With PW91, we obtain for Ba2OBr2 in Ibam a calculated bandgap of 3.1 eV.
Calculations on trigonal GaVC2 (gallium vanadium carbide) in P3m1, no. 156 with DFT (PBEsol) yield an electronic density of states near the Fermi level (within about 0.2 eV) of 0.275 states/eV per atom.
With r2SCAN meta-GGA, we obtain for tetragonal strontium dicarbide in I4/mmm, No. 139 a minimum optical phonon frequency ω$_{min}$ at the Γ point (imaginary modes negative) of 197.7 cm^-1.
Calculations on GeTaNbO6 in P42nm with PET-OMat-S (machine-learned potential) yield a minimum optical phonon frequency ω$_{min}$ at the Γ point (imaginary modes negative) of -98.17 cm^-1.
Calculations on Gd$_{2}$SeP in R$\bar{3}$m, No. 166 with DFT (PBEsol) yield a magnetization M of 0.0 μB/atom.
Calculations on ScBiFe2O6 in R3 with DFT-LDA yield a magnetization M of 0.6 μB/atom.
With r2SCAN meta-GGA, we obtain for W$_{3}$Ge$_{2}$Si$_{4}$ in Cm, No. 8 (+2.25% biaxial strain parallel to (100)) a unit-cell edge length a of 12.07 Å, a lattice parameter b of 4.702 Å, a cell length c of 4.684 Å, a density of 10.29 g cm⁻³, an average distance from each atom to its closest neighbor of 2.612 Å and a minimum first-shell distance around W of 2.560 Å.
With SevenNet-l3i5 (machine-learned potential), we obtain for the barium titanium lead oxide Ba$_{2}$TiPbO$_{6}$ in P4/mmm, No. 123 an elastic tensor component C$_{44}$ of 73.15 GPa.
With PET-MAD-S 1.6+D3(BJ) (machine-learned potential), we obtain for S in P3221 (+3% uniaxial strain along [1-100], other dimensions held) a strain-induced change in total energy of 0.925 meV atom⁻¹ and an applied uniaxial stress (σ > 0 for tension) of 0.353 GPa.
Calculations on the lithium copper zirconium sulfide LiCuZrS$_{3}$ in Cmcm, No. 63 with PET-MAD-S 1.6+D3(BJ) (machine-learned potential) yield a volume per atom of 18 Å³ per atom.
Measurements on unstrained Te (trigonal, P3121) find a highest zone-centre phonon of 140 cm⁻¹ (300 K, Raman scattering). Calculations on trigonal tellurium in P3$_{1}$21, No. 152 ((0001) biaxial strain, ε$_{∥}$ = +3.6%, ε$_{⊥}$ = 0) with DFT-LDA (remark: without LO-TO splitting) yield a highest-frequency Γ mode without LO–TO splitting of 127 cm^-1.
Calculations on Nb$_{2}$CGa MAX phase with DFT-LDA yield an electronic density of states near the Fermi level (within about 0.2 eV) of 0.443 states/eV per atom.